DFT results

SnSi5 (Imm2); HSE06@PBE; calculated smallest direct gap 1.138 eV
HfSnGe4Si2O16 (Cm), -3% biaxial strain in the (100) plane; HSE06@PBE; calculated smallest direct gap 4.692 eV
cubic perovskite strontium titanium trioxide, +2.25% shear strain between [110] and [001]; vdW-DF-C09; calculated smallest direct gap 2.119 eV; vs expt.: unstrained SrTiO3 (cubic perovskite, Pm-3m): smallest direct gap = 3.77 eV (single crystal, 300 K, spectroscopic ellipsometry)
PbHgSeTe (Pmm2); rSCAN; calculated smallest direct gap 1.184 eV
trigonal Al3P2As (No. 156), -1.2% biaxial strain in the (0001) plane; HSE06@PBE; calculated smallest direct gap 3.241 eV
HfSn3O8 (Pmmm); HSE06@PBE; calculated smallest direct gap 3.045 eV
Zn2PBr, sheet, -1.5% uniaxial strain along a shortest lattice vector; HSE06@PBE; calculated smallest direct gap 1.147 eV
cubic Rb2PdI6 (rubidium hexaiodopalladate(IV)) (No. 225), +1.5% uniaxial strain along [111]; HSE06+D3(BJ); calculated smallest direct gap 0.418 eV